{"compound": "HgC3NH10I3", "space_group": "No. 14", "method": "r2SCAN+rVV10", "magnetization M [Bohr magnetons per atom]": 0.00}
{"compound": "WCd3Hg8Te12", "space_group": "No. 1", "method": "r2SCAN+rVV10", "theoretical density [g/cm³]": 7.30, "energy above the convex hull of competing phases [meV/atom]": 137, "crystal binding energy relative to isolated atoms [eV atom⁻¹]": 2.12, "N(E_F) [per eV per atom]": 0.17}
{"compound": "smithsonite (ZnCO3)", "space_group": "R-3c", "method": "HSE06", "calculated smallest valence-to-conduction band separation at the same k-point [eV]": 6.84}
{"compound": "Al9Cu11", "space_group": "No. 10", "system": "(010) face", "method": "r2SCAN", "remark": "on the CuAl side of (010), next to Al", "r2SCAN E_act for surface dissociation of N2 (gas-phase initial state) [eV]": 0.82}
{"compound": "GaZn2Ba3", "space_group": "No. 15", "system": "(131) face", "method": "PBEsol", "surface energy per unit area [J m-2]": 0.53}
{"compound": "Au4Ba3Sb4", "space_group": "No. 12", "method": "r2SCAN+rVV10", "theoretical density [g/cm³]": 8.81, "energy above the convex hull of competing phases [meV/atom]": 43, "crystal binding energy relative to isolated atoms [eV atom⁻¹]": 3.85, "N(E_F) [per eV per atom]": 0.18}
{"compound": "YPS", "space_group": "No. 62", "method": "r2SCAN", "formation energy per atom [eV atom⁻¹]": -1.80}
{"compound": "CsFeAs", "space_group": "P4/nmm", "method": "r2SCAN+rVV10", "theoretical density [g/cm³]": 4.29, "energy above the convex hull of competing phases [meV/atom]": 66, "crystal binding energy relative to isolated atoms [eV atom⁻¹]": 3.28, "N(E_F) [per eV per atom]": 0.42}
{"compound": "elpasolite YNaCs2Br6", "method": "r2SCAN+rVV10", "V/N [Å³/atom]": 35.2, "lab value": "volume 36.12 Å³/atom (diffraction)"}
{"compound": "Th5As4Se", "space_group": "No. 71", "system": "(105) face", "method": "RPBE", "RPBE molecular adsorption energy of NH3 [eV]": -0.68}
{"compound": "In7AuHg16Ag8Se32", "space_group": "No. 1", "system": "(010) face", "method": "r2SCAN+rVV10", "surface energy per unit area [J m-2]": 0.32}
{"compound": "ordered Sn0.8Ge0.2Te0.8Se0.2", "space_group": "No. 160", "method": "r2SCAN", "theoretical density [g/cm³]": 6.11, "energy above the convex hull of competing phases [meV/atom]": 31, "crystal binding energy relative to isolated atoms [eV atom⁻¹]": 3.09}
{"compound": "Heusler InNi2Mg", "system": "(211) face, slab: large", "method": "RPBE", "energy of chlorine adsorption with the revised Perdew–Burke–Ernzerhof (RPBE) functional [eV]": -1.75, "OH adsorption energy (RPBE) [eV]": -1.03, "DFT-RPBE adsorption energy of atomic chlorine minus that of OH [eV]": -0.723}
{"compound": "Sc4AsTe3", "space_group": "No. 65", "system": "(201) face", "method": "RPBE", "energy of hydrogen adsorption with the revised Perdew–Burke–Ernzerhof (RPBE) functional [eV]": 0.14, "OH adsorption energy (RPBE) [eV]": -1.34, "DFT-RPBE adsorption energy of atomic hydrogen minus that of OH [eV]": 1.49}
{"compound": "Ta2V2C3", "space_group": "C2/m", "method": "r2SCAN", "rigidity modulus [GPa]": 144, "elastic modulus [GPa]": 361}
{"compound": "Sc3SiN", "space_group": "No. 127", "system": "(100) face", "method": "r2SCAN", "work function [eV]": 2.70}
{"compound": "V2TiO4", "space_group": "No. 227", "method": "r2SCAN+U", "theoretical density [g/cm³]": 4.59, "energy above the convex hull of competing phases [meV/atom]": -3}
{"compound": "FeCu16Sr7O24", "space_group": "No. 8", "method": "r2SCAN+U", "V/N [Å³/atom]": 13.1}
{"compound": "Sr5Ge2Bi", "space_group": "No. 140", "method": "r2SCAN+rVV10", "theoretical density [g/cm³]": 4.87, "energy above the convex hull of competing phases [meV/atom]": -13, "crystal binding energy relative to isolated atoms [eV atom⁻¹]": 3.40, "N(E_F) [per eV per atom]": 0.04}
{"compound": "TaNiAl", "space_group": "Amm2", "method": "r2SCAN", "K_0 [GPa]": 191}
{"compound": "Ba3Ge2S7", "space_group": "No. 14", "system": "(10-2) face", "method": "r2SCAN+rVV10", "surface energy per unit area [J m-2]": 0.55}
{"compound": "Ga4RuCo3", "space_group": "No. 47", "method": "r2SCAN", "formation energy per atom [eV atom⁻¹]": -0.23}
{"compound": "SnTi7Pb24O40", "space_group": "No. 1", "method": "r2SCANh", "formation energy per atom [eV atom⁻¹]": -1.85}
{"compound": "AlZnHf", "space_group": "No. 74", "system": "(110) face", "method": "PBEsol", "surface energy per unit area [J m-2]": 2.04}
{"compound": "Ba7Sr8SnO32", "space_group": "No. 1", "method": "r2SCAN0", "calculated bandgap energy [eV]": 5.87}
{"compound": "V6PdGa", "space_group": "Pm-3", "method": "r2SCAN", "V/N [Å³/atom]": 13.8}
{"compound": "TiIrO4", "space_group": "Cmmm", "system": "(010) surface", "method": "r2SCAN", "surface energy per unit area [J m-2]": 0.97}
{"compound": "Ni3B", "space_group": "Pnma", "method": "LDA", "calculated bandgap energy [eV]": 0.00, "lab value": "band gap 0 eV (a metal, no gap)"}
{"compound": "LaScNiP2", "space_group": "P-3m1", "method": "r2SCAN", "K_0 [GPa]": 111}
{"compound": "LuTiSi", "space_group": "P4/nmm", "method": "r2SCAN", "theoretical density [g/cm³]": 7.14, "energy above the convex hull of competing phases [meV/atom]": -30, "crystal binding energy relative to isolated atoms [eV atom⁻¹]": 5.29, "N(E_F) [per eV per atom]": 0.44}
{"compound": "SnTi7Zn8N16", "space_group": "No. 1", "method": "r2SCANh", "V/N [Å³/atom]": 12.1}
{"compound": "ordered In0.75Ga0.25Sb", "space_group": "No. 215", "system": "Na_i defect", "method": "the study of a defect (r2SCAN+rVV10, against HSE06's band edges)", "ΔH_f of the defect at E_F = E_VBM + E_g/2 in its most favorable growth limit [eV]": 0.27, "interstitial E_f at E_F = E_g/2 (elemental chemical potential) [eV]": -0.51}